Calculations on the (010) surface of Al2PAs (space group Cm) (6.0 Å film) with PBE0@PBE yield an E$_{vac}$ − E$_{VBM}$ of 6.2 eV. Calculations on BiSbTe$_{3}$ (space group R3m) with HSE06 yield a calculated minimum direct energy gap of 0.326 eV. Calculations on a neutral Cu-on-Mg antisite in MgCu2 (space group Fd-3m) (24-atom cell) with PBE+D3(BJ) yield an average DOS within approximately ±0.4 eV of the Fermi level of 0.365 states/eV per atom. With PBEsol, we obtain for a (010)-oriented surface of MgCdHgTe$_{3}$ (space group Imm2) (6.9 Å thin film) an electron affinity χ of 3.9 eV. Calculations on Al substituting for Zn in LaZnPO (space group P4/nmm) (under -2.4% of biaxial strain in the (001) plane (on the ordered crystal's own axes), 1 in 8) with PW91 (remark: doubtful: it includes the strain energy of another functional's geometry) yield a substitution energy of 0.4 eV. Calculations on famatinite-type Cu$_{3}$SbSe$_{4}$ with PBE yield a lattice constant a of 5.722 Å and a c-axis length of 11.41 Å. Measurements on Cu3SbSe4 (I-42m) find a = 5.65, c = 11.24 Å (polycrystal, 97.8% dense, powder XRD). Calculations on a (110)-oriented surface of rutile SnO$_{2}$ (space group P4$_{2}$/mnm) (16.8 Å thin film) with HSE06@PBE yield a calculated energy gap of 2.2 eV. Experimentally, bulk SnO2 (rutile, P42/mnm) has a band gap of 3.8 eV (powder, UV-vis-NIR diffuse reflectance). With SevenNet-0+D3(BJ) (machine-learned potential), we obtain for a two-dimensional crystal of Sb$_{2}$Se$_{3}$ (space group Pnma) (layer number N = 1) a cleavage energy E$_{cl}$ of 0.5 J/m^2.